1. SrAsF [Cmcm]: GGA-PBEsol (remark: doubtful: it relaxed to a cell whose proportions differ from the given one's by over 8%) average volume per atom 20.1 Å3/atom
2. Mg2SiO4 [P-3m1]: r²SCAN+D3(BJ) average volume per atom 10.2 Å3/atom; vs observed: Mg2SiO4 (Pnma): volume = 10.34 Å³/atom (diffraction)
3. LaNbSi3 [P6_3/mmc]: GGA-PBEsol average volume per atom 19.0 Å3/atom
4. Sn4PbSe5S [C2/m]: r²SCAN average volume per atom 27.5 Å3/atom
5. Y2AuZn [Fm-3m]: r²SCAN average volume per atom 22.9 Å3/atom
6. Ru4Ni3 [C2/m]: MACE-MPA-0 (machine-learned potential) average volume per atom 12.7 Å3/atom
7. InAlSbAs [P3m1]: HSE average volume per atom 28.8 Å3/atom
8. SrPb4S5 [Immm]: r²SCAN average volume per atom 26.9 Å3/atom
9. Ba3In2O4S2 [I4/mmm]: HSE average volume per atom 20.0 Å3/atom
10. Pt2AuCu2Pd3 [C2/m]: PET-OMAD-S (machine-learned potential) average volume per atom 14.3 Å3/atom
11. Mg3Cd3SSe5 [Cm]: SevenNet-0 (machine-learned potential) average volume per atom 27.8 Å3/atom
12. TeP2O6F2 [P-3]: rev-vdW-DF2 average volume per atom 14.4 Å3/atom
13. YLuH2O2S2 [Pm]: HSE average volume per atom 15.1 Å3/atom
14. CsNaMg2Bi2 [P4mm]: r²SCAN average volume per atom 36.4 Å3/atom
15. RuCuAl3 [I4mm]: MACE-MPA-0 (machine-learned potential) average volume per atom 13.6 Å3/atom
16. Pb3Se2Te [P2/m]: HSE average volume per atom 31.1 Å3/atom